Sr$_{2}$HfS$_{4}$ (Pbam, no. 55) | QSGW | computed band gap: 3.06 eV
TiNbGe (I4/mmm, no. 139), on the lattice of TiVGe | HSE | computed band gap: 0.00 eV
Ni$_{5}$Pd (R32, no. 155) | PBEsol+SOC | computed band gap: 0.00 eV
Cu$_{2}$SiS$_{3}$ (Cmc2$_{1}$, no. 36) | GGA-PBEsol | computed band gap: 1.21 eV; vs experimental value: Cu2SiS3 (Cc): band gap = 2.56 eV (powder)
Y2Sc2Se3S (Pm), -3% biaxial strain in the (001) plane | HISS | computed band gap: 0.00 eV
ZnIn4N4S (R3m) | HSE | computed band gap: 0.44 eV
Li2GeSe3 (Imm2), +2% biaxial strain in the (001) plane | DD-RSH-CAM | computed band gap: 2.12 eV
SrAu2 (Fd-3m) | WC | computed band gap: 0.00 eV
SrPtTeO$_{6}$ (P312, no. 149), -4.5% biaxial strain in the (0001) plane, other dimensions held | HSE | computed band gap: 4.61 eV
HfZrSi$_{4}$C$_{6}$ (Cm, no. 8) | RS-DDH+SOC | computed band gap: 1.05 eV
Ti$_{3}$Mo$_{3}$Sb$_{2}$ (R32, no. 155) | HISS | computed band gap: 0.00 eV
AgBSe$_{2}$ (C2/c, no. 15) | GW (G0W0 from PBEsol) | computed band gap: 2.06 eV
HfSn2O6 (P-31m), on the lattice of HfPt2O6 | r2SCANh | computed band gap: 5.10 eV
SnZnTe$_{2}$ (P3m1, no. 156) | rVV10 (remark: doubtful: the gap is so narrow that the bands may be crossed or inverted) | computed band gap: 0.03 eV
Cu$_{4}$ZnAl (C2/m, no. 12) | DFT-LDA | computed band gap: 0.00 eV
Fr$_{5}$CuO$_{2}$Po (P4/mmm, no. 123), +1.5% uniaxial strain along [110] | rVV10 | computed band gap: 0.00 eV